Calculated properties

HfO2 (hafnium dioxide), 2D slab; HSE06; theoretical widest gap near the Fermi level: 6.445 eV; theoretical gap between filled and empty levels: 6.445 eV
Rb2MoO4 [P-1], V substituting for Mo, 1 in 4; optB88-vdW; theoretical widest gap near the Fermi level: 3.921 eV; theoretical gap between filled and empty levels: 0.043 eV
GeN8Si5 [Pm, #6], carbon-for-nitrogen substitution (site 7 of 8), 1 out of 24; PBE; theoretical widest gap near the Fermi level: 2.714 eV; theoretical gap between filled and empty levels: 0.628 eV
zinc blende aluminium phosphide [F-43m, #216], neutral phosphorus vacancy, 32-site supercell; PBE; theoretical widest gap near the Fermi level: 1.472 eV; theoretical gap between filled and empty levels: 0.000 eV [measured: undoped AlP (F-43m): band gap = 2.45 eV (300 K)]
O9Sc4Y2 [R3, #146], neutral yttrium vacancy (7-fold site), 60-site supercell; HSE06; theoretical widest gap near the Fermi level: 3.758 eV; theoretical gap between filled and empty levels: 0.000 eV; net spin moment of the cell: 3 μB; largest spin moment on one atom: 0.728 μB
Cs2PtF6 (cesium hexafluoroplatinate(IV)) [Fm-3m, #225], oxygen-for-fluorine substitution, doped with 16.7% oxygen; PBE; theoretical widest gap near the Fermi level: 1.442 eV; theoretical gap between filled and empty levels: 0.000 eV
Ga3AlAs4 [Pmm2]; RPBE; theoretical widest gap near the Fermi level: 0.860 eV; theoretical gap between filled and empty levels: 0.860 eV [measured: Ga0.75Al0.25As (alloy, F-43m): band gap = 1.81 eV (film, 300 K, direct, reflectivity)]
Ge3N8Si3 [Pm, #6], neutral nitrogen vacancy (site 5 of 8), 28-site supercell; HSE06; theoretical widest gap near the Fermi level: 2.188 eV; theoretical gap between filled and empty levels: 0.000 eV
SnSi5N8 [Pm], O substituting for N (site 4 of 8), 4.17% O; HSEsol; theoretical widest gap near the Fermi level: 2.050 eV; theoretical gap between filled and empty levels: 1.103 eV; net spin moment of the cell: 1 μB; largest spin moment on one atom: 0.280 μB
Br5K2Na3 [I4/mmm, #139], strontium-for-potassium substitution, 1 out of 10; PBEsol; theoretical widest gap near the Fermi level: 3.846 eV; theoretical gap between filled and empty levels: 0.000 eV
Cu5Na3O4 [Cm, #8]; PBE+D3; theoretical widest gap near the Fermi level: 0.859 eV; theoretical gap between filled and empty levels: 0.859 eV
K2SnO3 (potassium stannate) [Pnma, #62], neutral tin vacancy, 24-site supercell; HSE06 (remark: doubtful); theoretical widest gap near the Fermi level: 1.050 eV
ZrSiC2 [P3m1]; PBE0@PBE; theoretical widest gap near the Fermi level: 2.275 eV; theoretical gap between filled and empty levels: 2.275 eV
anticotunnite caesium selenide, neutral native selenium interstitial, 24-site supercell; HSE06; theoretical widest gap near the Fermi level: 2.982 eV; theoretical gap between filled and empty levels: 2.982 eV
zinc blende cadmium telluride, manganese-for-cadmium substitution, 1 out of 16; RPBE; theoretical widest gap near the Fermi level: 0.966 eV; theoretical gap between filled and empty levels: 0.966 eV [measured: undoped CdTe (F-43m): band gap = 1.44 eV (298 K)]
GaAlO3 [R32]; HSE06; theoretical widest gap near the Fermi level: 5.931 eV; theoretical gap between filled and empty levels: 5.931 eV [measured: GaAlO3 (alloy, R-3c): band gap = 6.45 eV (film, XPS energy-loss onset)]
Li2NbO6Ta [R3, #146], neutral hydrogen interstitial, 40-site supercell; PBE; theoretical widest gap near the Fermi level: 3.397 eV; theoretical gap between filled and empty levels: 0.456 eV
KBiF6 (potassium hexafluorobismuthate) [Ia-3, #206], cesium-for-potassium substitution, 1 out of 4; PBEsol+D3(BJ); theoretical widest gap near the Fermi level: 4.876 eV; theoretical gap between filled and empty levels: 2.955 eV
matlockite-type BaFCl [P4/nmm], O substituting for F, 25% O; HSE06@PBE; theoretical widest gap near the Fermi level: 3.700 eV; theoretical gap between filled and empty levels: 2.725 eV; net spin moment of the cell: 1 μB; largest spin moment on one atom: 0.468 μB
GeSi6Sn [P-42m, #111], neutral silicon on the germanium site, 32-site supercell; HSE06@PBE; theoretical widest gap near the Fermi level: 0.690 eV; theoretical gap between filled and empty levels: 0.690 eV
MoS2, sheet; optB88-vdW; theoretical widest gap near the Fermi level: 1.538 eV; theoretical gap between filled and empty levels: 1.538 eV
alpha-quartz silicon dioxide; PBE; theoretical widest gap near the Fermi level: 5.681 eV; theoretical gap between filled and empty levels: 5.681 eV [measured: band gap = 9.0 eV (quartz, approximate)]
WS2, sheet; HSE06; theoretical widest gap near the Fermi level: 2.402 eV; theoretical gap between filled and empty levels: 2.402 eV
K2GeAs2 [Ibam]; PBEsol; theoretical widest gap near the Fermi level: 0.806 eV; theoretical gap between filled and empty levels: 0.806 eV